Simulation summary

rhombohedral Bi2Se3 [R-3m, no. 166], free-standing 2D crystal, 2-layer-thick film by HSE06@PBE -> computed smallest direct gap 0.866 eV; vs experiment: Bi2Se3 (tetradymite-type layered, R-3m): optical gap = 0.82 eV (few layers, film, 2 layers, optical absorption)
ordered InP0.6As0.4 [Cm, no. 8] by PET-OMat-S (machine-learned potential) -> bulk modulus 54 GPa
Zn3STe2 [I-4m2, no. 119] by LDA -> hole mass (harmonic mean over directions) 0.209 m_e
Zr2CN [P4/mmm, no. 123], Cl-for-C substitution (Cl_C), 1 out of 8 by r²SCAN -> substitution energy 1.60 eV
Cd3Zn2S5 [Cm], neutral Zn vacancy (site 2 of 2), 30-atom cell, from the pure elements by PBE -> formation energy 4.16 eV
CdCl2, free-standing 2D crystal by HSE06@PBE -> computed widest gap near the Fermi level 5.381 eV, computed gap between filled and empty levels 5.381 eV
PbCdSSe [P3m1, no. 156], (11-20) face, t_film = 6.1 Å by r²SCAN -> computed band gap 1.43 eV
Na3YIn2S6 [C2/m] by PBEsol -> volume 21.2 Å³/atom